First-principles data

| crystal | symmetry | experiment | method | result |
|---|---|---|---|---|
| orthorhombic ScRu2Sn2 | Pmmn, No. 59 | - | r²SCAN | 3d-projected electron count per Sc site in the occupied bands 1.8; centroid of the occupied Sc 3d PDOS (E_F = 0) -1.96 eV; 4d-projected electron count per Ru site in the occupied bands 7.6; centroid of the occupied Ru 4d PDOS (E_F = 0) -1.92 eV; 5s-projected electron count per Sn site in the occupied bands 1.3; centroid of the occupied Sn 5s PDOS (E_F = 0) -7.85 eV |
| monoclinic CaBi4S7 | Cm, No. 8 | - | r2SCAN+rVV10 shifted to the HSE06 gap | n (λ = 589 nm, E at 38° to c) 3.52; n (λ = 589 nm, E at 24° to a) 3.75; refractive index at 589 nm for light polarized along b 4.07 |
| tetragonal Mg2Pt4Cu2B | I4/mmm, No. 139 | - | r²SCAN | bulk resistivity times mean free path along the axis where the product is largest 17.5 ×10⁻¹⁶ Ω m² |
| CuAu-ordered InAlAs2 | P-4m2 | - | r2SCAN+rVV10 | n-type DOS effective mass 0.097 mₑ; effective density of states in the conduction band at 300 K 7.6e+17 cm^-3; energy of the next conduction band above the lowest one 0.67 eV; effective hole mass 0.40 mₑ; valence-band density-of-states effective mass 0.93 mₑ; hole effective density of states (Nv) at 300 K 2.3e+19 cm^-3 |
| PdPtGa2 | P21 | - | r²SCAN | 4d-projected electron count per Pd site in the occupied bands 9.3; centroid of the occupied Pd 4d PDOS (E_F = 0) -3.50 eV; 5d-projected electron count per Pt site in the occupied bands 9.0; centroid of the occupied Pt 5d PDOS (E_F = 0) -3.75 eV; 4s-projected electron count per Ga site in the occupied bands 1.1; centroid of the occupied Ga 4s PDOS (E_F = 0) -7.13 eV |
| 1T-platinum ditelluride | - | PtTe2 (1T monolayer, P-3m1): band gap 0.51 eV (monolayer, film, scanning tunneling spectroscopy) | HSE | theoretical fundamental gap including spin–orbit effects 0.00 eV |
| Rb3VTe2Se2 | Fmm2 | - | r2SCAN+rVV10 | mean Bader atomic volume of rubidium 30.3 Å^3; mean Bader atomic volume of vanadium 11.9 Å^3; mean Bader atomic volume of tellurium 55.0 Å^3; mean Bader atomic volume of selenium 44.1 Å^3 |
| rhombohedral Li3Cu3MnO8 | R-3m, No. 166 | - | HSE | theoretical lowest direct bandgap 2.54 eV |
| triclinic In2O(AsO4) | P-1, No. 2 | - | r²SCAN | elastic stiffness C44 46.3 GPa; elastic stiffness C55 53.0 GPa; elastic stiffness C66 37.3 GPa; elastic stiffness C14 8.1 GPa; elastic stiffness C15 -1.8 GPa; elastic stiffness C16 -6.6 GPa |
| V3SiN | Cmcm | - | r²SCAN | ħω_p (intraband, unscreened) 3.18 eV; lowest bare plasma energy over all polarisations 2.96 eV; lowest bulk plasmon energy 19.55 eV; plasmonic figure of merit −ε′/ε″ at 633 nm 0.26; opaque-surface solar absorptance α_sol 39 %; fraction of daylight transmitted by a 10-nm-thick film 21 % |
| Ca3Pt2Sn7 | Cmmm | - | r²SCAN | imaginary part of the dielectric constant due to interband transitions at 3 eV 16; imaginary part of the dielectric constant due to interband transitions at 5 eV 5.9 |
| tetragonal La2Rh2AsPO2 | P4mm, No. 99 | - | r²SCAN | real dielectric function ε_1(633 nm) 12; imaginary part of the relative permittivity at 633 nm 5.5 |